Q: What does r2SCAN give for a substitutional bismuth impurity at the molybdenum site in tetragonal hafnium molybdenum oxide (HfMoO4) (I4_1/amd, #141) (1 of 4 replaced)?
A: The substitution energy is 2.9 eV.

Task: estimate the PBEsol result for cubic ZrSc3Co8Al4 intermetallic (Pm-3m, #221).
Answer: maximum phonon frequency at Γ (simulation cell) 351.9 cm^-1, maximum local spin moment 0.206 Bohr magnetons, ZrCo2Al–ScCo2Al mixing energy (Pm-3m endmembers as reference) 5.674 meV atom⁻¹, VRH Poisson's ratio 0.302, vL (polycrystal) 6.331 km/s and transverse elastic wave velocity in the polycrystal 3.371 km/s

Q: What does WC give for 211 MAX phase Ta2AlC?
A: The near-Fermi-level density of states (DOS, window half-width ≈ 0.4 eV) is 0.324 states/eV per atom.

Task: estimate the sX-LDA result for a substitutional iodine impurity at the bromine site in a sheet of C3NH5Br (16.7% I substitution) (remark: doubtful: the cell isn't fully relaxed).
Answer: EA 2.8 eV

Task: estimate the TM result for a (001) slab of orthorhombic Au3Cu2 intermetallic (Immm, #71) (thickness t = 22.5 Å).
Answer: work function 5.0 eV

Q: What does r2SCAN+rVV10 give for the neutral silicon self-interstitial in rhombohedral cobalt aluminum silicide (Co3Al3Si) (R-3m, #166) (28-atom supercell) (remark: doubtful)?
A: The net spin magnetic moment per cell is 6.36 Bohr magnetons.

Task: estimate the HSEsol result for Nb substituting for V (14-fold site) in V8W (I4/mmm) (1 in 24).
Answer: near-Fermi-level density of states (DOS, window half-width ≈ 0.4 eV) 0.999 states/eV per atom

Q: What does MACE-MPA-0 (machine-learned potential) give for a substitutional lithium impurity at the copper site in hexagonal TiCu3 intermetallic (P6_3/mmc, #194) (1 of 18 replaced)?
A: The substitution energy is 0.3 eV.

Task: estimate the PBEsol result for a substitutional bismuth impurity at the germanium site in a sheet of Ge2PtSe2Te2 (1 of 10 replaced) (remark: doubtful).
Answer: calculated widest gap in the density of states around EF 0.365 eV

Task: estimate the r2SCAN+D3(BJ) result for monoclinic vanadium platinum selenide (VPtSe4) (C2/m, #12).
Answer: V/N 21 A^3/atom

Task: estimate the PBEsol result for the (100) surface of In3PAs2 (Imm2) (8.5 Å film).
Answer: EA 4.0 eV

Q: What does PBEsol give for a substitutional gold impurity at the tin site in ilmenite-type CaSnO3 (25% Au substitution)?
A: The net spin magnetic moment per cell is 1 Bohr magnetons and the maximum local spin moment is 0.329 Bohr magnetons.

Task: estimate the r2SCAN result for Be substituting for Al (next to 2 As and 2 Sb) in GaAl3As3Sb (Amm2) (1 in 12).
Answer: calculated widest gap in the density of states around EF 0.388 eV and calculated highest occupied to lowest unoccupied eigenvalue gap 0.000 eV

Q: What does r2SCAN give for a trigonal Cs2PdTeO6(11-20) slab (P-3m1, #164) (thickness t = 6.4 Å)?
A: The surface energy is 0.3 J/m2.

Task: estimate the PBEsol result for Si substituting for C in Ta3CN2 (P-6m2) (12.5% Si).
Answer: near-Fermi-level density of states (DOS, window half-width ≈ 0.4 eV) 0.427 states/eV per atom

Q: What does r2SCAN give for tetragonal barium magnesium arsenide (BaMg2As2) (I4/mmm, #139)?
A: The calculated widest gap in the density of states around EF is 0.951 eV and the calculated highest occupied to lowest unoccupied eigenvalue gap is 0.951 eV.

Task: estimate the r2SCAN+D3(BJ) result for a 2D slab of tellurobismuthite (Bi2Te3) (3 ML).
Answer: harmonic mean of the directional hole effective masses 0.420 m_0

Task: estimate the r2SCAN result for monoclinic CaIrGaAl intermetallic (C2/m, #12).
Answer: minimum nearest-neighbour distance 2.505 angstrom

Q: What does optB88-vdW give for C substituting for P in LaPd4P2 (P42/mnm) (1 in 8)?
A: The near-Fermi-level density of states (DOS, window half-width ≈ 0.4 eV) is 0.570 states/eV per atom.

Task: estimate the r2SCAN+rVV10 result for a substitutional bismuth impurity at the arsenic site in trigonal Ge2As2Te5 (P-3m1, #164) (1 of 8 replaced).
Answer: unit-cell parameter a 4.139 angstrom, length of lattice vector c 16.99 angstrom, average of the 6 shortest interatomic distances from the doping site 3.090 angstrom and ΔV/V (per-atom volumes) 1.926 %

Task: estimate the MS-B86bl result for CaMnF6 (Fm-3m).
Answer: net magnetization 0.4 μ_B/atom

Q: What does BLYP give for tetragonal Ni2AuZn intermetallic (I-4m2, #119) (remark: doubtful: it includes the strain energy of another functional's geometry)?
A: The formation enthalpy is 0.0 eV atom⁻¹.

Q: What does r2SCAN give for a (10-10) slab of trigonal NiAgBi2 intermetallic (P-3m1, #164) (thickness t = 11.1 Å)?
A: The avg. NN distance rNN is 2.690 angstrom, the vertical distance between the film's topmost and bottommost nuclei is 9.735 angstrom and the minimum nearest-neighbour distance is 2.644 angstrom.

Task: estimate the r2SCAN result for the (001) surface of Sc3GeS2 (Immm) (16.7 Å film).
Answer: near-Fermi-level density of states (DOS, window half-width ≈ 0.2 eV) 0.352 states/eV per atom

Task: estimate the PBEsol result for tetragonal Hf3TaRh2 intermetallic (P4/mmm, #123).
Answer: frequency of the lowest Γ-point optical mode (negative values denote imaginary frequencies) 66.08 cm^-1

Q: What does PBEsol give for tetragonal yttrium chromium cobalt carbide (YCr2CoC) (P4/mmm, #123)?
A: The near-Fermi-level density of states (DOS, window half-width ≈ 0.4 eV) is 0.989 states/eV per atom, the spin polarisation of the electronic states near the Fermi level is -24.23 % and the maximum local spin moment is 1.272 Bohr magnetons.

Task: estimate the HSE06 result for a (100) slab of tetragonal magnesium cadmium mercury selenide (MgCd2Hg2Se5) (I-4m2, #119) (thickness t = 4.3 Å).
Answer: calculated smallest direct gap 2.277 eV

Measurements on RbAgZnS2 (alloy, I4/mmm) find a band gap of 2.05 eV (UV-vis diffuse reflectance).
Q: What does HSE06 give for RbAgZnS2 (Cmme)?
A: The calculated E_gap is 2.9 eV.

Task: estimate the r2SCAN result for monoclinic barium tin sulfide (BaSn3S4) (Pm, #6).
Answer: unit-cell parameter a 4.561 angstrom, lattice parameter b 4.094 angstrom and length of lattice vector c 11.60 angstrom

Q: What does HSE06+D3(BJ) give for Sb substituting for S (site 6 of 8) in Ta2WVS8 (P3m1) (1 in 24) (remark: doubtful: it includes the strain energy of another functional's geometry)?
A: The substitution energy is 2.9 eV.

Q: What does PBEsol+DMFT give for a substitutional silicon impurity at the germanium site in C11b MoGe2 (1 of 18 replaced)?
A: The maximum long-time d-shell magnetic moment in the paramagnetic phase is 0.078 Bohr magnetons and the max. instantaneous d moment is 1.709 Bohr magnetons.

Q: What does LDA give for a (110) slab of tetragonal Sc4Zr5 intermetallic (I4/mmm, #139) (thickness t = 20.2 Å)?
A: The work function is 2.6 eV.